Simulation summary

Calculations on Zr₂CoAuSn₂ [No. 160] with MACE-MPA-0 (machine-learned potential) yield a G_VRH of 55.20 GPa, a Hill-averaged Young's modulus of 144.1 GPa, a c11 of 194.7 GPa, a c12 of 95.81 GPa, a c13 of 81.61 GPa and a c33 of 199.2 GPa. With MACE-MPA-0 (machine-learned potential), we obtain for ScCu₂InO₄ [No. 164] a G_VRH of 36.15 GPa, a Hill-averaged Young's modulus of 98.79 GPa, a c11 of 175.5 GPa, a c12 of 71.13 GPa, a c13 of 86.01 GPa and a c33 of 316.1 GPa. With PET-OMat-S (machine-learned potential), we obtain for K₂GeBr₆ [No. 225] a G_VRH of 4.54 GPa, a Hill-averaged Young's modulus of 12.06 GPa, a total-energy difference E − E_P4/mnc of 5.55 meV atom⁻¹, a Hill-averaged Poisson ratio of 0.328, an isotropic aggregate VP of 2.259 km/s and a speed of sound (shear waves, polycrystal) of 1.143 km/s. Calculations on CdZnSSe [No. 25] with MACE-MPA-0 (machine-learned potential) yield a G_VRH of 19.63 GPa, a Hill-averaged Young's modulus of 52.31 GPa, a Hill-averaged Poisson ratio of 0.333, an isotropic aggregate VP of 4.027 km/s, a speed of sound (shear waves, polycrystal) of 2.016 km/s and a Debye temperature (elastic) of 230.8 K. With revPBE+D3(BJ), we obtain for wurtzite indium mononitride a G_VRH of 49.57 GPa, a Hill-averaged Young's modulus of 131.6 GPa, a c11 of 199.3 GPa, a c12 of 101.3 GPa, a c13 of 82.48 GPa and a c33 of 211.3 GPa. Measurements on it find a C12 of 104 GPa (wurtzite, 300 K). Measurements on InN (P63mc) find a C11 of 225 GPa (film, grazing-incidence inelastic x-ray scattering), a C13 of 108 GPa (film, grazing-incidence inelastic x-ray scattering) and a C33 of 265 GPa (film, grazing-incidence inelastic x-ray scattering). With SevenNet-0 (machine-learned potential), we obtain for NaFe4BiO8 [R3m] (remark: not the ground state) a G_VRH of 26.91 GPa, a Hill-averaged Young's modulus of 73.49 GPa, a c11 of 169.3 GPa, a c12 of 86.73 GPa, a c13 of 65.26 GPa and a c33 of 96.03 GPa. Calculations on CoPdNi₂Si₈ [No. 8] with PET-OMat-S (machine-learned potential) yield a G_VRH of 36.25 GPa, a Hill-averaged Young's modulus of 100.4 GPa, a Hill-averaged Poisson ratio of 0.385, an isotropic aggregate VP of 6.171 km/s, a speed of sound (shear waves, polycrystal) of 2.669 km/s and a Debye temperature (elastic) of 374.3 K. With PET-OMat-S (machine-learned potential), we obtain for TiCoRu3Si10 [R3m] a G_VRH of 47.70 GPa, a Hill-averaged Young's modulus of 129.2 GPa, a c11 of 185.6 GPa, a c12 of 134.3 GPa, a c13 of 105.5 GPa and a c33 of 278.6 GPa. Calculations on AuGaTe₂ [No. 166] with PET-OMat-S (machine-learned potential) yield a G_VRH of 24.82 GPa, a Hill-averaged Young's modulus of 64.83 GPa, a c11 of 87.75 GPa, a c12 of 35.76 GPa, a c13 of 44.10 GPa and a c33 of 77.08 GPa. Calculations on Ta₂MoSi₆ [No. 21] with PET-OMAD-S (machine-learned potential) yield a G_VRH of 125.3 GPa and a Hill-averaged Young's modulus of 306.4 GPa. Calculations on PbSi₅Ge₆ [No. 8] with SevenNet-l3i5 (machine-learned potential) yield a G_VRH of 30.68 GPa, a Hill-averaged Young's modulus of 79.45 GPa, a Hill-averaged Poisson ratio of 0.295, an isotropic aggregate VP of 4.776 km/s, a speed of sound (shear waves, polycrystal) of 2.576 km/s and a Debye temperature (elastic) of 299.1 K. With SevenNet-0 (machine-learned potential), we obtain for In₄GaAs₂Bi₃ [No. 119] a G_VRH of 11.20 GPa, a Hill-averaged Young's modulus of 30.49 GPa, a c11 of 44.18 GPa, a c12 of 28.22 GPa, a c13 of 33.70 GPa and a c33 of 55.12 GPa. With PBE+D3(BJ), we obtain for zinc tin nitride [No. 160] a G_VRH of 58.71 GPa, a Hill-averaged Young's modulus of 152.8 GPa, a c11 of 235.6 GPa, a c12 of 98.47 GPa, a c13 of 63.48 GPa and a c33 of 231.5 GPa. Calculations on NbZrGe2O8 [I-4m2] with MACE-MPA-0 (machine-learned potential) yield a G_VRH of 75.47 GPa, a Hill-averaged Young's modulus of 199.5 GPa, a c11 of 327.2 GPa, a c12 of 65.67 GPa, a c13 of 130.3 GPa and a c33 of 399.7 GPa. With PBE+D3(BJ), we obtain for Cd₂PI [No. 160] a G_VRH of 6.85 GPa, a Hill-averaged Young's modulus of 19.08 GPa, a c11 of 67.03 GPa, a c12 of 35.17 GPa, a c13 of 11.35 GPa and a c33 of 38.70 GPa. With SevenNet-0 (machine-learned potential), we obtain for wurtzite magnesium monoxide a G_VRH of 43.48 GPa, a Hill-averaged Young's modulus of 115.1 GPa, a c11 of 179.0 GPa, a c12 of 90.52 GPa, a c13 of 81.97 GPa and a c33 of 129.1 GPa. Experimentally, MgO (Fm-3m) has a shear modulus of 128 GPa (recommended reference value G0, fully dense). Experimentally, MgO (phase not stated) has a Young's modulus of 310 GPa (single crystal, 298 K, whisker, along whisker axis). With PW91, we obtain for SiSn [No. 216] a G_VRH of 38.46 GPa, a Hill-averaged Young's modulus of 94.67 GPa, a total-energy difference E − E_P3m1 of 21.19 meV atom⁻¹, a Hill-averaged Poisson ratio of 0.231 and an estimated Vickers hardness (empirical correlation) of 5.808 GPa. With r²SCAN, we obtain for In₄SbAs₃ [No. 215] a G_VRH of 25.75 GPa, a Hill-averaged Young's modulus of 66.46 GPa, a c11 of 75.71 GPa, a c12 of 41.37 GPa, a c44 of 33.79 GPa and a Hill-averaged Poisson ratio of 0.290. With SevenNet-0 (machine-learned potential), we obtain for Pt₂GeSi [No. 11] a G_VRH of 12.41 GPa and a Hill-averaged Young's modulus of 35.97 GPa. Calculations on PtCuGa2 [P4/mmm] with PET-OMat-S (machine-learned potential) yield a G_VRH of 17.84 GPa, a Hill-averaged Young's modulus of 51.04 GPa, a c11 of 122.6 GPa, a c12 of 118.3 GPa, a c13 of 110.0 GPa and a c33 of 199.0 GPa. With SevenNet-0 (machine-learned potential), we obtain for Hg₂AsI [No. 160] a G_VRH of 4.68 GPa, a Hill-averaged Young's modulus of 12.89 GPa, a c11 of 42.03 GPa, a c12 of 26.47 GPa, a c13 of 5.79 GPa and a c33 of 19.13 GPa. Calculations on SnGe [No. 194] with SevenNet-0 (machine-learned potential) yield a G_VRH of 9.91 GPa, a Hill-averaged Young's modulus of 27.59 GPa, a ΔE relative to the WZ phase of 98.50 meV atom⁻¹, a Hill-averaged Poisson ratio of 0.392, an isotropic aggregate VP of 2.989 km/s and a speed of sound (shear waves, polycrystal) of 1.260 km/s. Calculations on SrSbNO₂ [No. 140] with MACE-MPA-0 (machine-learned potential) yield a G_VRH of 84.55 GPa, a Hill-averaged Young's modulus of 210.0 GPa, a c11 of 214.9 GPa, a c12 of 72.58 GPa, a c13 of 84.67 GPa and a c33 of 335.8 GPa. With PET-OMAD-S+D3(BJ) (machine-learned potential), we obtain for InGa₃TeSe₃ [No. 156] a G_VRH of 19.25 GPa, a Hill-averaged Young's modulus of 49.06 GPa, a c11 of 79.64 GPa, a c12 of 26.14 GPa, a c13 of 15.85 GPa and a c33 of 57.62 GPa.